## NiIr (Pm-3m), at 1.5 GPa
SevenNet-0 (machine-learned potential) results
volume: 12.5 Å³/atom

## FeCr2PtO6 (No. 65)
PBE+U results
volume: 11.1 Å³/atom

## Al3P2As (P3m1)
GFN1-xTB (tight binding) results
volume: 21.5 Å³/atom

## B2 NiAl (No. 221)
MEAM (force field) results
volume: 11.9 Å³/atom
measured: volume 11.96 Å³/atom (diffraction)

## Nb3CN2 (No. 47)
PBE results
volume: 11.0 Å³/atom

## K2Zn6O7 (No. 136), (001)-plane biaxial strain: -0.8%
MACE-MPA-0 (machine-learned potential) results
volume: 13.7 Å³/atom
measured: unstrained K2Zn6O7 (P42nm): volume 13.20 Å³/atom (diffraction)

## In7N2P3As2 (No. 44)
PW91 results
volume: 24.2 Å³/atom

## Pt2Al3 (No. 164)
PBEsol results
volume: 15.9 Å³/atom

## FeB-type TiSi (Pnma), -1% uniaxial strain along [100]
LDA results
volume: 14.1 Å³/atom

## quartz (SiO2) (No. 154)
Tersoff (force field) results
volume: 13.7 Å³/atom
measured: volume 12.54 Å³/atom (diffraction)

## GeNbAsO6 (P312)
PBE results
volume: 12.6 Å³/atom

## B2 CdAg
PBEsol results
volume: 18.1 Å³/atom
measured: volume 18.46 Å³/atom (diffraction)

## Ni3Si (Pm-3m), +3.6% biaxial strain in the (111) plane
PBEsol results
volume: 10.9 Å³/atom

## alpha-quartz GeO2, under uniaxial strain of +0.75% in the [1-100] direction
SevenNet-0 (machine-learned potential) results
volume: 14.4 Å³/atom
measured: unstrained GeO2 (P3221): volume 13.53 Å³/atom (diffraction)

## CoCu (No. 194)
MACE-MPA-0 (machine-learned potential) results
volume: 11.5 Å³/atom

## Mo3WTe8 (No. 44), (010)-plane biaxial strain: +2%
r2SCAN+rVV10 results
volume: 26.6 Å³/atom

## HfZr2TiO8 (P-4m2), at 16 GPa
PBE results
volume: 10.3 Å³/atom

## Pb2SnTiO6 (No. 225), (001)-plane biaxial strain: -2.25%
PET-MAD-S 1.6 (machine-learned potential) results
volume: 12.5 Å³/atom

## SnGeSi2O8 (C2), +3.6% biaxial strain in the (001) plane
PBEsol results
volume: 16.3 Å³/atom

## CdZnTe2 (No. 156)
PBE results
volume: 32.8 Å³/atom

## bcc Fe (Im-3m)
CHGNet 0.3.0 (machine-learned potential) results
volume: 11.5 Å³/atom
measured: volume 11.76 Å³/atom (298 K, diffraction)

## InAlPAs (No. 156)
revPBE+D3(BJ) results
volume: 23.7 Å³/atom

## Li2AgBi (No. 216), under uniaxial strain of +1% in the [001] direction
PET-OMat-S (machine-learned potential) results
volume: 20.1 Å³/atom
measured: unstrained Li2AgBi (F-43m): volume 19.10 Å³/atom (diffraction)

## CaCu2Si2 (No. 139), P = 4 GPa
LDA results
volume: 14.8 Å³/atom
measured: CaCu2Si2 (I4/mmm) at ambient pressure: volume 16.32 Å³/atom (diffraction)